Task: estimate the PBEsol result for BaMnFeAs2 in I-4m2 (remark: doubtful).
Answer: net moment 0.2 μB/atom

Task: estimate the HSE06 result for Cu_Mg (next to 9 In and 3 Mg) in Mg4In3 in P6_3/m (1 out of 16) (remark: doubtful).
Answer: substitution energy 0.4 eV

Task: estimate the PBEsol result for the Ti2Ru3Sb2 (11-20) surface in R3m (thickness t = 4.4 Å).
Answer: surface energy 1.8 J/m2

Task: estimate the LDA result for Cd_Sc in ScSH in P-6m2 (1 out of 8).
Answer: calculated widest gap near the Fermi level 0.878 eV and calculated gap between filled and empty levels 0.000 eV

Task: estimate the PBEsol result for Nb2O5 in C2/m (remark: doubtful: a label or description may not fit the structure that was computed).
Answer: hole mass (harmonic mean over directions) 1.169 m_e, shear modulus (Hill average) 23.19 GPa and Young's modulus (Hill average) 61.85 GPa
Experiment gives Nb2O5 (P2/m) a shear modulus of 58.5 GPa (polycrystal, 295 K, sonic resonance). Experiment gives Nb2O5 (phase not stated) a Young's modulus of 180 GPa (298 K).

Task: estimate the SevenNet-l3i5 (machine-learned potential) result for ScBiFe2O6 in R3.
Answer: elastic constant C44 57.06 GPa and Poisson's ratio (Hill average) 0.314

Task: estimate the PBEsol result for neutral V_O in CrOF3 in P4_1 (periodic cell with 40 atoms).
Answer: net spin moment of the cell 10 μB and largest spin moment on one atom 2.251 μB

Task: estimate the PBEsol result for Pt16ZrSn15 in P-6m2.
Answer: density of states within about 0.4 eV of the Fermi level 0.362 states/eV per atom